Simulation summary

PET-OMAD-S (machine-learned potential) predicts that La2NP (#166) ((0001) plane strained biaxially by +1%) has a volume of 22 Å³ per atom.

GGA-PBEsol predicts that In2AlSb2As (P3m1) has a volume of 31 Å³ per atom.

PBE+D3(BJ) gives W2Se3Te (#156) a volume of 21 Å³ per atom.

GGA-PBE predicts that La (Fm-3m) (at 8 GPa) (remark: doubtful) has a volume of 30 Å³ per atom. As measured, La (P63/mmc) at ambient pressure has a volume of 37.42 Å³/atom (diffraction).

GGA-PBEsol gives Li3CaGaTe4 (#215) a volume of 29 Å³ per atom.

GGA-PBE predicts that SiSn (#156) (at 4 GPa) has a volume of 26 Å³ per atom.

PBE+D3(BJ) predicts that CdHgSeTe (#156) has a volume of 32 Å³ per atom.

DFT-LDA predicts that Sn2SiC (#8) has a volume of 21 Å³ per atom.

GGA-PBE gives Co2IrNiAs2 (#189) ((0001) plane strained biaxially by +1%) a volume of 13 Å³ per atom.

PBE+D3(BJ) predicts that SnP (#187) has a volume of 22 Å³ per atom.

GGA-PBE predicts that In3GaO6 (#146) (ε_[0001] = +1.2%, uniaxial) has a volume of 12 Å³ per atom.

MACE-MPA-0 (machine-learned potential) predicts that VFe3N (P4/mmm) (-1.5% biaxial strain in the (110) plane) has a volume of 11 Å³ per atom.